Computed values

| crystal | symmetry | case | theory | cell volume per atom [Å³ per atom] | measured |
|---|---|---|---|---|---|
| Zn2CdO3 | #44 | under biaxial strain of +1.5% in the (100) plane | PET-OMAD-S (machine-learned potential) | 13.2 | - |
| Ge5Si7 | #156 | - | GFN1-xTB (tight binding) | 22.9 | - |
| Ga2S2Te | #109 | - | MACE-MPA-0+D3(BJ) (machine-learned potential) | 25.7 | - |
| Co2BaF8 | #139 | - | PBE+U | 25.3 | - |
| PtNbS4 | #10 | - | GFN1-xTB (tight binding) | 16.3 | - |
| LaCeSb2Te2 | #99 | - | DFT (PBEsol) | 29.0 | - |
| Mg2GeSiO6 | R3 | -1% biaxial strain in the (0001) plane | DFT (PBEsol) | 9.2 | - |
| Ni2Mn2N | #65 | - | DFT (PBE) | 10.7 | - |
| SnHf2SiO8 | #119 | under biaxial strain of +1% in the (001) plane | MACE-MPA-0 (machine-learned potential) | 12.4 | - |
| AlGaIn2O4 | #149 | - | DFT (PBEsol) | 12.2 | - |
| Zr3HfS8 | #65 | - | DFT (PBEsol) | 19.5 | - |
| wurtzite InSb | P63mc | -1% biaxial strain in the (10-10) plane | PET-MAD-S 1.6 (machine-learned potential) | 34.6 | unstrained InSb (F-43m): volume 33.98 Å³/atom (diffraction) |
| HfSi4C5 | #160 | - | PET-OMat-S (machine-learned potential) | 11.6 | - |
| Ga4PAs3 | #6 | - | PBEsol+D3 | 22.0 | - |
| MoSSe | #187 | - | MACE-MPA-0+D3(BJ) (machine-learned potential) | 19.0 | - |
| AgLi4Br5 | #166 | - | PET-MAD-S 1.6 (machine-learned potential) | 21.3 | - |
| tetragonal hafnium oxide | - | -0.5% [001] uniaxial strain | PET-OMat-S (machine-learned potential) | 11.2 | unstrained HfO2 (P21/c): volume 11.53 Å³/atom (diffraction) |
| FeOsBi2I2 | P2/m | +1.5% biaxial strain in the (100) plane | DFT (PBEsol) | 24.2 | - |
| AlP | P-6m2 | - | DFT (PBE) | 16.9 | - |
| GaAlSb2 | P3m1 | - | DFT (PBEsol) | 28.8 | - |
| TaZrC2 | #166 | - | DFT (PBEsol) | 11.8 | - |
| SnS2 | Ibam | - | optB88-vdW | 29.2 | - |
| ZnMg2O3 | #12 | under biaxial strain of -1% in the (001) plane | SevenNet-0 (machine-learned potential) | 9.7 | - |
| Al3B5N8 | #25 | at a pressure of 6 GPa | rev-vdW-DF2 | 9.2 | - |
| BAlN2 | #156 | - | DFT (PBE) | 8.4 | - |
| Ge3Si5 | #8 | +1% [100] uniaxial strain | DFT (LDA) | 20.8 | - |
| Ni2Pt | #10 | under biaxial strain of +0.5% in the (001) plane | PET-OMat-S (machine-learned potential) | 12.7 | - |
| Be2Li2GeS | #99 | - | DFT (LDA) | 13.2 | - |
| WNbS4 | P-6m2 | - | r2SCAN+rVV10 | 18.9 | - |
| Ga2AsSb | P-4m2 | at 1 GPa | PBE+D4 | 25.4 | - |
| GeBi4Te7 | P-3m1 | - | rev-vdW-DF2 | 33.4 | - |
| Pb5Sn2S5Se2 | R3m | -1.5% biaxial strain in the (10-10) plane | DFT (LDA) | 24.4 | - |